Calculated properties

GGA-PBEsol run on MgCd2Se3 (P63mc) finished: computed min. direct gap = 0.810 eV
PET-OMat-S (machine-learned potential) run on B20 cobalt monosilicide (P213) finished: V/N = 10.9 Å³/atom
r²SCAN run on GaY2BN4 (Pm) (remark: doubtful) finished: harmonic mean of the directional hole effective masses = 0.692 mₑ
PBE+D4 run on KZnP (P63/mmc), (0001) in-plane biaxial strain of +1% (remark: without LO-TO splitting) finished: maximum zone-center phonon frequency (no LO-TO splitting) = 324 1/cm
SevenNet-l3i5 (machine-learned potential) run on BaPb2As2O8 (P1), +2% biaxial strain in the (010) plane finished: total energy per atom referenced to zero strain = 3.079 meV atom⁻¹, average in-plane stress (σ_xx + σ_yy)/2 (tensile > 0) = 1.437 GPa
GGA-PBEsol run on WSeTe, two-dimensional (2D) nanosheet, in-plane uniaxial ε = +2%, ⊥ shortest lattice translation, other dimensions kept constant finished: average nearest-neighbour interatomic distance = 2.590 Å, height difference Δz between the highest and lowest atoms = 3.737 Å, shortest W–neighbor distance in the first coordination shell = 2.531 Å, longest center-to-vertex distance in the W coordination polyhedron = 2.717 Å
LDA run on NbSiC2 (P3m1) (remark: doubtful: it includes the strain energy of another functional's geometry) finished: formation energy = 0.15 eV atom⁻¹
optB88-vdW run on InGaS2 (P-6m2) finished: electron effective mass = 0.14 mₑ
SevenNet-0 (machine-learned potential) run on LaLuGa2O6 (P4/mmm) finished: V/N = 11.5 Å³/atom
GGA-PBEsol run on Y6ScInN8 (C2/m), (001) in-plane biaxial strain of -1% finished: lattice parameter a = 21.83 Å, length of lattice vector b = 3.357 Å, unit cell dimension c = 5.918 Å, theoretical density = 6.192 g cm⁻³, average nearest-neighbour interatomic distance = 2.355 Å, shortest Sc–neighbor distance in the first coordination shell = 2.294 Å
GGA-PBEsol run on sigma-nickel(II) pyrophosphate, ε_biax = +2% in the (001) plane, all other strains zero (remark: not the ground state) finished: net spin moment = 0.36 μ_B/atom
LDA run on Sn3Si (P3m1), -2.25% uniaxial strain along [0001] finished: mean density of states in a window of roughly ±0.2 eV centred on E_F = 0.098 states/eV per atom
PET-OMAD-S (machine-learned potential) run on BiNbO4 (Cmmm) finished: bulk modulus B_0 = 154 GPa
GGA-PBE run on ilmenite zinc metastannate, (0001) in-plane biaxial strain of +0.5% finished: computed bandgap = 1.02 eV [experiment: unstrained ZnSnO3 (R-3): band gap = 3.7 eV (powder, optical absorption)]
GGA-PBEsol run on Cr4S3Se3 (R3) finished: V/N = 17.0 Å³/atom
GGA-PBEsol run on Pt3Al4 (C2/m) finished: mean density of states in a window of roughly ±0.2 eV centred on E_F = 0.213 states/eV per atom
mBJ run on PbCdTe2 (P3m1), at 1 GPa finished: electron effective mass = 0.36 mₑ
PET-MAD-S 1.6 (machine-learned potential) run on hafnium ditelluride (HfTe2), two-dimensional (2D) nanosheet finished: average in-plane Young's modulus of the sheet = 46.30 N/m
GGA-PBEsol run on YSc2N3 (I4/mmm) finished: bulk modulus B_0 = 191 GPa
GGA-PBEsol run on MgBeZn2S4 (R3m), -2.4% uniaxial strain along [1-100] finished: computed min. direct gap = 2.564 eV
WC run on HfCrN2 (P-3m1) finished: net spin moment = 0.58 μ_B/atom
PET-MAD-S 1.6+D3(BJ) (machine-learned potential) run on Ga3Al2As2Sb3 (Imm2) (remark: without LO-TO splitting) finished: maximum zone-center phonon frequency (no LO-TO splitting) = 358 1/cm
HSE06+D3(BJ) run on K6OBr4 (R-3c) finished: computed min. direct gap = 2.851 eV
r²SCAN run on WReS4, two-dimensional (2D) nanosheet finished: work function φ = 4.46 eV
AM05 run on SnHfO4 (Cmmm) finished: V/N = 12.4 Å³/atom
GGA-PBEsol run on Au10CdSn (C2) finished: lattice parameter a = 10.01 Å, length of lattice vector b = 5.145 Å, unit cell dimension c = 8.633 Å, theoretical density = 17.11 g cm⁻³, average nearest-neighbour interatomic distance = 2.858 Å, β angle of the conventional unit cell = 106.1 deg
HSE06@PBE run on Cs2Ca2Cl3Br3 (Pmm2) finished: computed bandgap = 5.84 eV
rev-vdW-DF2 run on Si2CGe (P-6m2) finished: formation energy = 1.20 eV atom⁻¹
PET-OMAD-S (machine-learned potential) run on In2GaBi3 (P3m1) finished: lowest ω_opt(Γ) (< 0 if imaginary) = 16.06 1/cm
GGA-PBEsol run on Tl2ClI (Amm2), [100] axis strained uniaxially by -1.5% finished: harmonic mean of the directional hole effective masses = 0.333 mₑ, total energy per atom referenced to zero strain = 0.290 meV atom⁻¹, uniaxial tensile stress (negative in compression) = -0.181 GPa
GGA-PBE run on CdMg2Sn (F-43m) finished: mean Fermi speed = 9.266 10⁵ m/s
PET-OMat-S (machine-learned potential) run on GdAgPb (P63/mmc) finished: V/N = 25.5 Å³/atom